Calculated properties

We ran r2SCAN meta-GGA on Au3Cu2Ti4C3 in P6_3/mmc, no. 194 and found that its net moment is 0.00 μB/atom.

When Be2C in Fm-3m is calculated with r2SCAN+rVV10, the volume is 6.7 Å³/atom. In the lab, Be2C (Fm-3m) shows a volume of 6.77 Å³/atom (diffraction).

We ran r2SCAN meta-GGA on Mn7As8 in Fm-3m, no. 225 and found that its bulk modulus is 71 GPa.

When FrGaTe2 in I4/mcm is calculated with r2SCAN+rVV10, the density is 5.98 g/cm³ and the energy above competing phases is 55 meV/atom.